Simulation summary

At the DFT-LDA level, Ni₃CoSi₂ (P2₁/m) (+3.6% equibiaxial strain in (001)) shows an atomic volume of 10.7 A^3/atom. At the r2SCAN meta-GGA level, calcite-type FeBO₃ (-0.8% axial strain in the [0001] direction) (remark: not the ground state) shows an atomic volume of 9.0 A^3/atom. Experimentally, unstrained FeBO3 (R-3c) has a volume of 8.95 Å³/atom (diffraction). At the r2SCAN meta-GGA level, YCoGa5 (P4/mmm) (at 6 GPa) shows an atomic volume of 16.0 A^3/atom. At the PET-MAD-S 1.6 (machine-learned potential) level, TiBi₂ScO₆ (R3) (-3% equibiaxial strain in (0001)) shows an atomic volume of 12.6 A^3/atom. According to MACE-MPA-0 (machine-learned potential), Ag₃IBr₂ (P-3m1) has an atomic volume of 26.4 A^3/atom. At the r2SCAN meta-GGA level, BiCuO₂ (P4mm) shows an atomic volume of 14.6 A^3/atom. At the GGA-PBEsol level, NbP (I4₁md) (+0.75% equibiaxial strain in (100)) shows an atomic volume of 15.7 A^3/atom. According to PBE+D3, AgBaAs (P6₃/mmc) has an atomic volume of 27.4 A^3/atom. Measurements on it find a volume of 27.32 Å³/atom (diffraction).